DFT results

In the lab, Ba6Ge25 (P4132) shows a = 14.563 Å (298 K, XRD). B3LYP predicts that Ba6Ge25 clathrate has an a-axis lattice constant of 15.062 Å.

In experiments on NiGd (Cmcm), the formation enthalpy is -60 kJ/mol, or -0.31 eV/atom (298 K, high temperature calorimetry). PBE+D3 predicts that NiGd (space group Cmcm, orthorhombic) has an enthalpy of formation of -0.41 eV per atom.

Measurements on CrAg2O4 (Pnma) find a band gap of 1.69 eV (orthorhombic, powder, 300 K, UV-vis diffuse reflectance). CAM-B3LYP predicts that orthorhombic CrAg2O4 (on the r2SCAN structure) has a calculated band gap of 5.43 eV.

Experimentally, CrB2 (P6/mmm) has a bulk modulus of 230 GPa (powder, high-pressure X-ray diffraction). HSE06+D3 gives AlB2-type CrB2 a bulk modulus of 261 GPa.

Experimentally, RbSc(SeO3)2 (P63mc) has an optical gap of 4.9 eV (298 K, UV-vis diffuse reflectance). B3LYP predicts that RbSc(SeO3)2 (space group P63mc) has a calculated E_g (direct) of 6.21 eV.

PBEsol-1/2 predicts that zinc-blende BeS (space group F-43m) (on the r2SCAN structure) has a calculated E_g (direct) of 6.88 eV.

In experiments on FeLaO3 (Pnma), the saturation moment per atom is 0.0088 μB (orthorhombic perovskite, single crystal, in a saturating field, weak ferromagnetic moment of canted antiferromagnet, bulk). vdW-DF-cx predicts that orthorhombic FeLaO3 (space group Pnma, orthorhombic) has a net magnetic moment μ of 0.60 Bohr magnetons per atom.

Experimentally, CdSe (P63mc) has a zone-centre TO phonon of 174 cm⁻¹ (wurtzite, E1, Raman). r2SCANh gives hexagonal CdSe (remark: the highest polar mode's) a TO phonon frequency at Γ of 166 cm^-1.

As measured, ZrC (Fm-3m) has a = 4.689 Å (NaCl type). vdW-DF3-opt2 gives rock-salt ZrC (space group Fm-3m) an a-axis lattice constant of 4.690 Å.

When FeCo2Ge (Fm-3m) is measured, the formation enthalpy is -46 kJ/mol (give or take 0.022, at 298 K, by direct synthesis calorimetry). LAK predicts that Heusler FeCo2Ge has an enthalpy of formation of -0.14 eV per atom.

Measurements on YAl3B4O12 (R32) find a C33 of 270.9 GPa (295 K, ultrasonic pulse-echo) and a C44 of 74.9 GPa (295 K, ultrasonic pulse-echo). MS2 gives YAB (YAl3B4O12) (space group R32, rhombohedral) a C33 of 269 GPa, a C44 of 73.5 GPa and a C66 of 101 GPa.

DFT-r2SCAN predicts that FeOCl (space group Pmmn, orthorhombic) has a spin magnetic moment of Fe of 3.75 μB.

As measured, Cu3Bi6S10I (Pnma) has a = 17.476, b = 4.008, c = 27.391 Å (296 K, diffraction, on the paper's own axes). PBE+D3 predicts that Cu3Bi6S10I (space group Pnma, orthorhombic) has an a-axis lattice constant of 17.290 Å, a unit-cell parameter b of 3.969 Å and a lattice parameter c of 27.077 Å.

r2SCAN+rVV10 gives FeSi2 (space group Cmce) an energy required to separate the solid into free neutral atoms of 5.16 eV per atom.

Measurements on V3Sn (Pm-3n) find a band gap of 0 eV (a metal, no gap). r2SCAN, corrected for spin-orbit coupling predicts that A15 V3Sn (space group Pm-3n) has a calculated band gap of 0.00 eV.

HSE06+D3 predicts that CaNb2O6 (space group Pbcn) has a calculated band gap of 5.41 eV.